Computed values

MoTi$_{3}$S$_{7}$Se [P3m1], uniaxially strained by +2.4% along [11$\bar{2}$0] / PBE+D3(BJ) (remark: doubtful) / D(E) averaged from about 0.4 eV below to about 0.4 eV above E$_{F}$ 0.334 states/eV per atom
NbZrTiO6 [P3m1] / GGA-PBE / volume 10.4 Å³ per atom
NbTa$_{3}$O$_{10}$ [Pm], at 5 GPa / GGA-PBE / directional harmonic mean hole mass ⟨1/m$_{h}$*⟩⁻¹ 1.954 m_0
GaAgCo [P3m1], antiferromagnetic order between adjacent (10$\bar{1}$0) planes / vdW-DF-cx / magnetic moment 0.00 Bohr magnetons per atom
LaBaAgTeO6 [F-43m] / SevenNet-l3i5 (machine-learned potential) / volume 15.0 Å³ per atom
Ag$_{7}$InO$_{4}$ [C2/m] / GGA-PBE / formation energy per atom -0.15 eV atom⁻¹
SnS [P6$_{3}$/mmc] / PET-MAD-S 1.6 (machine-learned potential) / volume 25.1 Å³ per atom [expt.: SnS (Pnma): volume 24.31 Å³/atom (diffraction)]
HgF$_{2}$ [Fm$\bar{3}$m] / GGA-PBE / polycrystalline shear modulus in the Voigt-Reuss-Hill approximation 9.04 GPa / aggregate Young's modulus Y (VRH) 26.19 GPa / C$_{11}$ 133.7 GPa / C$_{12}$ 61.87 GPa / C$_{44}$ 1.68 GPa / Hill-averaged Poisson ratio 0.449
SnSiS$_{4}$ [I$\bar{4}$] / GGA-PBEsol / density ρ 3.103 g/cc / average nearest-neighbor distance 2.183 Å / lattice constant a 5.665 Å / unit-cell parameter c 9.174 Å / average distance from the Si site to its 4 nearest neighbors 2.135 Å
Ge2SSe, sheet, +2% biaxial strain in its plane / GGA-PBE (remark: doubtful: it relaxed to a cell whose proportions differ from the given one's by over 8%) / ionisation energy 5.28 eV
RuHfN$_{2}$ [P4/mmm] / PET-OMat-S (machine-learned potential) / polycrystalline shear modulus in the Voigt-Reuss-Hill approximation 122.5 GPa / aggregate Young's modulus Y (VRH) 318.1 GPa / C$_{11}$ 416.0 GPa / C$_{12}$ 243.3 GPa / C$_{13}$ 117.6 GPa / C$_{33}$ 573.9 GPa
InYTeSe [Ima2] / r²SCAN / formation energy per atom -1.11 eV atom⁻¹
SnCuMgGeO$_{6}$ [R3] / SevenNet-l3i5 (machine-learned potential) (remark: without LO-TO splitting) / maximum zone-center phonon frequency (no LO-TO splitting) 599 cm-1
Zr$_{2}$NbO$_{6}$ [I4/mmm] / GGA-PBEsol / D(E) averaged from about 0.2 eV below to about 0.2 eV above E$_{F}$ 0.514 states/eV per atom
Mg$_{3}$N$_{2}$O$_{8}$ [P2$_{1}$/c], uniaxially strained by +2% along [001] / PBE0@PBE / calculated band gap 7.86 eV
SnSi$_{2}$ [I$\bar{4}$m2] / GGA-PBEsol / volume 24.4 Å³ per atom
TiSiO$_{4}$ [Cmmm], -1% biaxial strain parallel to (001) / LDA / calculated band gap 0.99 eV
marcasite-type FeSe$_{2}$, +1% biaxial strain parallel to (010) / LDA+U (remark: without LO-TO splitting) / maximum zone-center phonon frequency (no LO-TO splitting) 337 cm-1
ZrGe$_{3}$O$_{8}$ [C222], -3% biaxial strain parallel to (100) / GGA-PBEsol / d$_{max}$ from Zr to its first coordination shell 2.063 Å / lattice strain perpendicular to the (100) planes 3.146 %
B$_{2}$NP [P3m1] / GGA-PBE / isotropic aggregate V$_{S}$ 7.702 km s⁻¹ / Debye temperature Θ$_{D}$ from the average sound velocity 1219 K
β1-Ni$_{3}$Si, +1% biaxial strain parallel to (001) / PET-OMat-S (machine-learned potential) / volume 10.8 Å³ per atom
TiZrBa$_{2}$O$_{6}$ [P4/mmm] / GGA-PBE / volume 14.1 Å³ per atom
Ti$_{2}$CSn MAX phase / r²SCAN / D(E) averaged from about 0.2 eV below to about 0.2 eV above E$_{F}$ 0.435 states/eV per atom
Al$_{2}$BaSi$_{2}$O$_{8}$ [P$\bar{3}$] / GGA-PBEsol / lattice constant a 5.294 Å / unit-cell parameter c 7.840 Å / density ρ 3.277 g/cc / average nearest-neighbor distance 1.726 Å [expt.: a = 5.25, c = 7.84 Å (X-ray diffraction); Al2BaSi2O8 (celsian, C2/c): density 3.4 g/cm³ (from cell volume)]